DFT results

Experiment gives Sr2WO5 (Pna21) a band gap of 4.0 eV (powder, UV-vis diffuse reflectance). We ran DSH on Sr2WO5 in C2/c and found that its theoretical energy gap is 5.10 eV.
We ran PBEsol on In5PSb4 in R3m (-1.5% isotropic strain within the (0001) plane) and found that its DOS within ~0.2 eV of EF is 0.042 states/eV per atom, its strain energy per atom is 4.393 meV/atom and its mean in-plane stress (negative in compression) is -1.464 GPa.
When TiSe3 in P21/m is calculated with TM (remark: doubtful: the gap is so narrow that the bands may be crossed or inverted), the theoretical energy gap is 0.09 eV.
We ran r²SCAN on NbRhCo2Ni2 in Imm2 and found that its ΔHf is -0.19 eV atom⁻¹.
When NiCu2 in I4/mmm is calculated with r²SCAN, the atomic volume is 11.0 Å³ per atom.
We ran PBEsol on LaYGaGe in Amm2 and found that its VRH Poisson's ratio is 0.241, its polycrystalline P-wave velocity is 4.501 km/s, its vt (polycrystal) is 2.628 km/s and its Debye temperature derived from elastic moduli is 298.8 K.
When In5NAs4 in Imm2 is calculated with HSE06, the atomic volume is 25.3 Å³ per atom.
We ran MACE-MPA-0 (machine-learned potential) on Ta2InAl in I-4m2 (remark: without LO-TO splitting) and found that its highest optical phonon frequency at Γ is 149 1/cm.
When In4PSb3 in P3m1 is calculated with LDA+SOC, the DOS within ~0.2 eV of EF is 0.058 states/eV per atom.
We ran PBEsol on BeCdGe2P4 in I-4 (remark: without LO-TO splitting) and found that its highest optical phonon frequency at Γ is 535 1/cm.
We ran r²SCAN on Rb2K3NaO2Te in Pmm2 (remark: without LO-TO splitting) and found that its highest optical phonon frequency at Γ is 427 1/cm.
When Cd6S5Te in Cm is calculated with r²SCAN, the hole effective mass (harmonic mean over directions) is 0.345 m₀.